Simulation summary

When hollandite-type KCr4O8 is calculated with PBE+U, the lattice parameter along the a axis is 9.941 Å and the cell length c is 3.001 Å. When it is measured, a = 9.76, c = 2.93 Å. We ran GGA-PBEsol on TaNbCN (#25) (+1.2% isotropic strain within the (010) plane) and found that its lattice parameter along the a axis is 2.886 Å, its lattice parameter b is 2.956 Å, its cell length c is 5.222 Å, its mass per unit volume is 11.18 g/cm^3, its mean NN distance is 2.233 Å and its minimum first-shell distance around N is 2.236 Å. When V5W5Si6 (#8) is calculated with GGA-PBE, the lattice parameter along the a axis is 13.41 Å, the lattice parameter b is 4.951 Å, the cell length c is 9.467 Å and the β angle of the conventional unit cell is 134.8 deg. We ran PBE+D3(BJ) on B6N5P (#38) and found that its lattice parameter along the a axis is 6.695 Å, its lattice parameter b is 2.607 Å, its cell length c is 13.78 Å, its mass per unit volume is 2.291 g/cm^3 and its mean NN distance is 1.483 Å. When HfZr2Ti2N5 (#139) (-2.4% isotropic strain within the (110) plane) is calculated with GGA-PBE, the lattice parameter along the a axis is 3.138 Å, the cell length c is 21.86 Å, the mass per unit volume is 8.129 g/cm^3, the mean NN distance is 2.151 Å, the minimum first-shell distance around Ti is 2.143 Å and the longest center-to-vertex distance in the Ti coordination polyhedron is 2.259 Å. We ran GGA-PBEsol on antifluorite magnesium stannide (#225) (pressurized to 1 GPa) and found that its lattice parameter along the a axis is 6.693 Å, its mass per unit volume is 3.707 g/cm^3, its mean NN distance is 2.898 Å, its minimum first-shell distance around Sn is 2.898 Å, its longest center-to-vertex distance in the Sn coordination polyhedron is 2.898 Å and its change in cell volume is -2.163 %. In the lab, Mg2Sn (antifluorite, Fm-3m) at ambient pressure shows a density of 3.53 g/cm³. In the lab, Mg2Sn (cubic, Fm-3m) at ambient pressure shows a = 6.779 Å. When GeSiO4 (C2221) (-1% uniaxial strain along [001]) is calculated with GGA-PBEsol, the lattice parameter along the a axis is 7.078 Å, the lattice parameter b is 7.083 Å, the cell length c is 6.943 Å, the mass per unit volume is 3.143 g/cm^3, the mean NN distance is 1.649 Å and the minimum first-shell distance around O is 1.630 Å. When Rb3GdO3 (#217) is calculated with PBE+U, the lattice parameter along the a axis is 11.45 Å. We ran GGA-PBE on Pb2BiNbO6 (#38) and found that its lattice parameter along the a axis is 8.066 Å, its lattice parameter b is 6.395 Å, its cell length c is 7.022 Å, its mass per unit volume is 7.447 g/cm^3, its mean NN distance is 2.070 Å and its minimum first-shell distance around Nb is 1.828 Å. We ran GGA-PBEsol on YSc2N3 (#139) (-1.5% isotropic strain within the (110) plane) and found that its lattice parameter along the a axis is 3.259 Å, its cell length c is 13.57 Å, its mass per unit volume is 5.087 g/cm^3, its mean NN distance is 2.183 Å, its minimum first-shell distance around N is 2.135 Å and its longest center-to-vertex distance in the N coordination polyhedron is 2.338 Å. When Mn3CoNi2P3 (#38) is calculated with GGA-PBE, the lattice parameter along the a axis is 3.460 Å, the lattice parameter b is 10.19 Å, the cell length c is 5.847 Å, the mass per unit volume is 6.994 g/cm^3 and the mean NN distance is 2.254 Å. When TiTaCo6 (#123) is calculated with DFT-LDA, the lattice parameter along the a axis is 3.531 Å, the cell length c is 7.031 Å, the mass per unit volume is 11.04 g/cm^3 and the mean NN distance is 2.474 Å. When Nb2Se3 (#11) (+1.2% [100] uniaxial strain) is calculated with GGA-PBE, the lattice parameter along the a axis is 6.721 Å, the lattice parameter b is 3.435 Å, the cell length c is 9.271 Å, the mass per unit volume is 6.769 g/cm^3, the mean NN distance is 2.588 Å and the minimum first-shell distance around Se is 2.530 Å. Experimentally, Nb2Se3 (P21/m) has a = 6.503, b = 3.434, c = 9.215 Å (diffraction, on the paper's own axes). Experimentally, unstrained Nb2Se3 (Mo2S3 type, P21/m) has a density of 7.012 g/cm³ (X-ray density, X-ray diffraction). We ran GGA-PBEsol on β-K2SO4-type barium orthosilicate and found that its lattice parameter along the a axis is 7.458 Å, its lattice parameter b is 5.751 Å, its cell length c is 10.20 Å, its mass per unit volume is 5.570 g/cm^3 and its mean NN distance is 1.924 Å. Experimentally, it has a = 7.513, b = 5.772, c = 10.225 Å (diffraction, on the paper's own axes) and a density of 5.48 g/cm³ (Eu2+-activated phosphor). We ran GGA-PBEsol on YAl2N3 (#36) and found that its lattice parameter along the a axis is 10.12 Å, its lattice parameter b is 5.747 Å, its cell length c is 5.106 Å, its mass per unit volume is 4.134 g/cm^3, its mean NN distance is 1.948 Å and its minimum first-shell distance around Y is 2.248 Å. When LaScSi2O7 (C2) is calculated with GGA-PBE, the lattice parameter along the a axis is 6.972 Å, the lattice parameter b is 8.894 Å, the cell length c is 4.721 Å, the mass per unit volume is 4.062 g/cm^3, the mean NN distance is 1.749 Å and the β angle of the conventional unit cell is 100.5 deg. We ran GGA-PBEsol on BaCaTi2O6 (#225) and found that its lattice parameter along the a axis is 7.820 Å, its mass per unit volume is 5.127 g/cm^3, its mean NN distance is 2.117 Å, its minimum first-shell distance around Ca is 2.765 Å and its longest center-to-vertex distance in the Ca coordination polyhedron is 2.765 Å. We ran GGA-PBE on MnGa2Se4 (I-42m) and found that its lattice parameter along the a axis is 5.532 Å, its cell length c is 11.67 Å, its mass per unit volume is 4.745 g/cm^3, its mean NN distance is 2.477 Å, its minimum first-shell distance around Ga is 2.470 Å and its longest center-to-vertex distance in the Ga coordination polyhedron is 2.470 Å. When Ti5W3C4 (#160) is calculated with GGA-PBEsol, the lattice parameter along the a axis is 3.014 Å, the cell length c is 57.51 Å, the mass per unit volume is 9.238 g/cm^3, the mean NN distance is 2.093 Å, the minimum first-shell distance around Ti is 2.067 Å and the longest center-to-vertex distance in the Ti coordination polyhedron is 2.102 Å. When A15 triniobium aluminide is calculated with r²SCAN, the lattice parameter along the a axis is 5.180 Å, the mass per unit volume is 7.305 g/cm^3, the mean NN distance is 2.666 Å, the minimum first-shell distance around Nb is 2.590 Å and the longest center-to-vertex distance in the Nb coordination polyhedron is 3.172 Å. As measured, Nb3Al (Pm-3n) has a = 5.187 Å (experimental column of Table I) and a density of 7.29 g/cm³. We ran GGA-PBE on Co4NiSi10 (#12) and found that its lattice parameter along the a axis is 12.57 Å, its lattice parameter b is 3.796 Å, its cell length c is 9.301 Å, its mass per unit volume is 4.941 g/cm^3, its mean NN distance is 2.312 Å and its β angle of the conventional unit cell is 119.4 deg. We ran GGA-PBE on SrZrFe4 (#216) (ferromagnetic order) and found that its lattice parameter along the a axis is 7.287 Å, its mass per unit volume is 6.906 g/cm^3 and its mean NN distance is 2.714 Å. When W2Mo (#164) (-0.75% isotropic strain within the (0001) plane) is calculated with GGA-PBEsol, the lattice parameter along the a axis is 4.417 Å, the cell length c is 2.743 Å, the mass per unit volume is 16.61 g/cm^3, the mean NN distance is 2.707 Å, the minimum first-shell distance around Mo is 2.707 Å and the longest center-to-vertex distance in the Mo coordination polyhedron is 2.743 Å. We ran GGA-PBEsol on Cd2Zn3S5 (#160) and found that its lattice parameter along the a axis is 3.906 Å, its cell length c is 48.51 Å, its mass per unit volume is 4.517 g/cm^3, its mean NN distance is 2.358 Å, its minimum first-shell distance around S is 2.309 Å and its longest center-to-vertex distance in the S coordination polyhedron is 2.511 Å.